Simulation summary

Within PBE, Re2Pb [I4/mmm] (remark: doubtful: it includes the strain energy of another functional's geometry) is found to have an E<sub>form</sub> of 0.6 eV atom⁻¹. In the lab, TiMn2 (P63/mmc) shows a formation enthalpy of -86.75 kJ/mol (298 K, drop calorimetry). Within LDA, TiMn2 [P63/mmc] (remark: doubtful: it includes the strain energy of another functional's geometry) is found to have an E<sub>form</sub> of -0.3 eV atom⁻¹. Experimentally, NiAs (hexagonal, P63/mmc) has a formation enthalpy of -72 kJ/mol (298 K). Within PBE, nickel monoarsenide [F-43m] is found to have an E<sub>form</sub> of 0.0 eV atom⁻¹. Within r2SCAN, ordered Zr<sub>0.5</sub>Hf<sub>0.5</sub>O<sub>2</sub> [P-4m2] is found to have an E<sub>form</sub> of -3.7 eV atom⁻¹. Within PBE, ordered Ge<sub>0.5</sub>Si<sub>0.5</sub>O<sub>2</sub> [Pmmm] is found to have an E<sub>form</sub> of -2.1 eV atom⁻¹. TiCoCuSb (titanium cobalt copper antimonide) [I4<sub>1</sub>/amd] was studied in PBE, where its E<sub>form</sub> equals -0.1 eV atom⁻¹. Within PBEsol, ordered Sn<sub>0.125</sub>Ge<sub>0.75</sub>Si<sub>0.125</sub> [P3m1] is found to have an E<sub>form</sub> of 0.0 eV atom⁻¹. Within PBE, ordered ZrSe<sub>1.2</sub>Te<sub>0.8</sub> [P3m1] (remark: doubtful: it includes the strain energy of another functional's geometry) is found to have an E<sub>form</sub> of -1.2 eV atom⁻¹. Within PBE, SnSi<sub>5</sub>C<sub>6</sub> [P3m1] is found to have an E<sub>form</sub> of 0.0 eV atom⁻¹. Within revPBE, WGeO<sub>4</sub> [P2<sub>1</sub>3] (remark: doubtful: it includes the strain energy of another functional's geometry) is found to have an E<sub>form</sub> of -1.7 eV atom⁻¹. Within PBEsol, Al<sub>4</sub>PAs<sub>2</sub>Sb [Aem2] is found to have an E<sub>form</sub> of -0.4 eV atom⁻¹. Hf6Mn8Fe8Si7 [R3m] was studied in PBE, where its E<sub>form</sub> equals -0.5 eV atom⁻¹. Within WC, KLaTi<sub>2</sub>O<sub>6</sub> (potassium lanthanum titanium oxide) [P4/mmm] (remark: doubtful: it includes the strain energy of another functional's geometry) is found to have an E<sub>form</sub> of -3.1 eV atom⁻¹. Within PBE+D3(BJ), AlB<sub>5</sub>Sb<sub>6</sub> [P-6m2] is found to have an E<sub>form</sub> of 1.0 eV atom⁻¹. Within PBE, Y2AlAs3 [P-6m2] (remark: doubtful: it includes the strain energy of another functional's geometry) is found to have an E<sub>form</sub> of -0.9 eV atom⁻¹. PtMoTe4 [P-3m1] was studied in WC (remark: doubtful: it includes the strain energy of another functional's geometry), where its E<sub>form</sub> equals -0.1 eV atom⁻¹. Within PBE, TiTa intermetallic [P-6m2] is found to have an E<sub>form</sub> of 0.2 eV atom⁻¹. Measurements on Ti2O3 (R-3c) find a formation enthalpy of -1520.9 kJ/mol (β, 298 K). corundum-type Ti2O3 [R-3c] was studied in PBE (remark: doubtful: it includes the strain energy of another functional's geometry), where its E<sub>form</sub> equals -2.9 eV atom⁻¹. MgGeO2 [P4/nmm] was studied in MACE-MPA-0 (machine-learned potential) (remark: doubtful: it includes the strain energy of another functional's geometry), where its E<sub>form</sub> equals -1.8 eV atom⁻¹. ordered RuGe<sub>0.25</sub>Si<sub>0.75</sub> [R3] was studied in rSCAN, where its E<sub>form</sub> equals -0.5 eV atom⁻¹. TiHfSrBaO<sub>6</sub> [Pmm2] was studied in PBE, where its E<sub>form</sub> equals -3.3 eV atom⁻¹. Within optB88-vdW, PbSi4C3Ge2 [R3m] is found to have an E<sub>form</sub> of 0.1 eV atom⁻¹. CdHg2Te3 [C2] was studied in rev-vdW-DF2, where its E<sub>form</sub> equals -0.3 eV atom⁻¹. Within PBEsol, Pb4S3Se [Cmmm] is found to have an E<sub>form</sub> of -0.5 eV atom⁻¹. Within PBE, TaHfC2 [P4/mmm] is found to have an E<sub>form</sub> of -0.8 eV atom⁻¹. ordered HfS<sub>1.25</sub>Te<sub>0.75</sub> [Pm] was studied in PBE+D3(BJ), where its E<sub>form</sub> equals -1.4 eV atom⁻¹. Within r2SCAN, Mo<sub>5</sub>Ag<sub>2</sub> intermetallic [Fmmm] is found to have an E<sub>form</sub> of 0.3 eV atom⁻¹. Y<sub>2</sub>Sc<sub>3</sub>N<sub>5</sub> (yttrium scandium nitride) [Immm] was studied in PBE, where its E<sub>form</sub> equals -2.0 eV atom⁻¹. In<sub>2</sub>BSb<sub>3</sub> [Imm2] was studied in PBE+D3, where its E<sub>form</sub> equals 0.2 eV atom⁻¹. Within PBE, RuTiSn [P63/mmc] is found to have an E<sub>form</sub> of -0.3 eV atom⁻¹. Ba<sub>2</sub>ZrPbO<sub>6</sub> (barium zirconium lead oxide) [P4/mmm] was studied in SevenNet-0 (machine-learned potential), where its E<sub>form</sub> equals -2.5 eV atom⁻¹. Li<sub>6</sub>WO<sub>6</sub> (lithium tungsten oxide) [R-3] was studied in PBEsol, where its E<sub>form</sub> equals -2.1 eV atom⁻¹.